First-principles data

formula	symmetry	system	method	remark	result	expt.
H2 O4 Te1	P2_12_12_1	under biaxial strain of -1.5% in the (001) plane	PBEsol+D3(BJ)	-	calculated minimum vertical band gap 1.820 eV	-
Fe1 O8 P2 V1	P2_1/m	-	PBE+U	-	magnetic moment 0.2 Bohr magnetons per atom	-
Cs2PbCdCl6	P4/mmm	+1% biaxial strain in the (001) plane	PBEsol	-	V/N 33 Å³/atom	-
Hg2 S6 Se1 Zn5	R3m	-	PBE	-	formation energy per atom -0.6 eV/atom	-
F3 O1 V1	P2_1/c	under biaxial strain of -1.5% in the (010) plane	PBE+D3(BJ)	-	lattice constant a 4.778 Å; length of lattice vector b 12.64 Å; length of lattice vector c 4.719 Å; density 3.015 g cm⁻³; mean nearest-neighbor separation 1.712 Å; shortest V nearest-neighbour distance 1.572 Å	F3 O1 V1 (P21/c): a = 5.569, b = 5.007, c = 9.341 Å (single crystal, single-crystal X-ray diffraction, on the paper's own axes); unstrained F3 O1 V1 (phase not stated): density 2.459 g/cm³ (293 K, pycnometry)
ordered In0.75Ga0.25As	R3m	-	PBEsol	-	formation energy per atom -0.2 eV/atom	-
Mg1 N2 Sn1	P3m1	-	PET-OMAD-S (machine-learned potential)	without LO-TO splitting	highest optical phonon frequency at Γ 657 cm⁻¹	-
Cd1 S1 Se1 Zn1	P3m1	(0001) plane strained biaxially by +2%, remaining dimensions unchanged	PET-OMat-S (machine-learned potential)	without LO-TO splitting	highest optical phonon frequency at Γ 250 cm⁻¹	-
S1 Se1 V1	-	2D sheet, +1% equibiaxial in-plane strain	PET-OMat-S (machine-learned potential)	-	strain energy 1.963 meV/atom; mean in-plane stress (σxx + σyy)/2 (negative in compression) 1.034 N/m	-
2H-WSe2	-	under uniaxial strain of +2% in the [11-20] direction	PBE0	-	calculated minimum vertical band gap 2.605 eV	unstrained WSe2 (P63/mmc): smallest direct gap 1.62 eV (300 K, piezoreflectance)
ordered AlAs0.5Sb0.5	R3m	-	PBE	without LO-TO splitting	highest optical phonon frequency at Γ 346 cm⁻¹	-
F2 O1 Ti1	P4/mmm	-	HSE06	-	calculated minimum vertical band gap 3.800 eV	-
Mg2SSe	P4/mmm	+1.5% uniaxial strain along [110], other dimensions held	PBE	-	wavenumber of the lowest-lying optical phonon at the Brillouin zone centre (negative if imaginary) 93.37 cm⁻¹	-
Eu4PrGeSi2	I4/mcm	-	PBE+U	-	V/N 30 Å³/atom	-
ZrSnSe3Te	-	sheet, on the lattice of ZrTiSe3Te	HSE06	-	calculated energy band gap 0.0 eV	-
Ag1 Cu1 O4 V2	Cm	-	r2SCAN	-	maximum site-projected spin moment 1.870 μB	-